Computed values

* SnSb2Te4 [R-3m], 2D sheet, 1L: rev-vdW-DF2 calculated lowest direct band-gap energy E_dir 0.822 eV
* B20 manganese monosilicide: DFT (PBEsol) near-Fermi-level density of states (DOS, window half-width ≈ 0.2 eV) 0.735 states/eV per atom, degree of spin polarisation around E_F -25.69 %, largest local spin magnetic moment μ_spin 0.818 μ_B [experiment: ordered moment = 0.4 μB (cubic B20, for Mn, helimagnetic ordered state)]
* AlBN2(11-20) surface [P3m1], t_film = 8.6 Å: HSE06@PBE electron affinity 2.1 eV
* yttrium scandate [Pnma]: DFT (PBE) lattice constant a 5.736 angstrom, length of lattice vector b 7.985 angstrom, unit-cell edge length c 5.449 angstrom, D_calc 4.840 g cm⁻³, avg. NN distance r_NN 2.129 angstrom, minimum interatomic distance 2.089 angstrom [experiment: density = 4.931 g/cm³ (perovskite, from unit-cell volume)]
* NaAlGe [P4/nmm], (100) surface, 4.2 Å film: DFT (PBEsol) (remark: doubtful: it includes the strain energy of another functional's geometry) surface energy σ 0.6 J m⁻²
* Ga2PAs(100) surface [Pmn2_1], t_film = 5.9 Å: r2SCAN meta-GGA ionization energy 5.4 eV
* CuMgS2 [C2/m], (100) surface, 13.3 Å film: DFT (PBEsol) near-Fermi-level density of states (DOS, window half-width ≈ 0.2 eV) 0.441 states/eV per atom
* Be3Cu [C2/m], neutral beryllium vacancy (site 2 of 3), supercell size: 24 atoms, chemical potential limit: Cu-rich: DFT (PBE) (remark: doubtful: it includes the strain energy of another functional's geometry) defect formation enthalpy ΔH_f 0.6 eV
* D023 HfAl3 [I4/mmm], Mo substituting for Hf, 1 in 10: DFT-LDA substitution energy 1.1 eV
* La2ScAlO6 [R-3]: DFT (PBEsol) D_calc 6.218 g cm⁻³, avg. NN distance r_NN 2.024 angstrom, lattice constant a 5.556 angstrom, unit-cell edge length c 13.36 angstrom, average distance from Al to its 6 nearest neighbors 1.911 angstrom, average distance from Sc to its 6 nearest neighbors 2.068 angstrom
* ScYSi2O7 [C2], neutral silicon vacancy, 33-atom supercell, referenced to the pure elements: DFT (PBE) defect formation enthalpy ΔH_f 15.0 eV
* bismuth telluride [R-3m], 2D sheet, 2-layer slab: PBEsol0 calculated energy band gap 1.4 eV [experiment: Bi2Te3 (R-3m): band gap = 0.5 eV (film, 1 layer, In situ ARPES)]
* In4BrCl3 [Cm]: DFT (PBE) mean electronic dielectric constant ε_∞ 5.930, orientationally averaged refractive index in the long-wavelength limit 2.435
* HfTiN2(110) surface [P4/mmm], t_film = 4.4 Å: r2SCAN meta-GGA work function 2.6 eV
* niobium disulfide [P6_3/mmc], 2D sheet, 1L: DFT (PBEsol) near-Fermi-level density of states (DOS, window half-width ≈ 0.2 eV) 0.849 states/eV per atom
* Ta2NbCr3N6 [P31m]: PET-OMat-S (machine-learned potential) formation enthalpy -0.7 eV per atom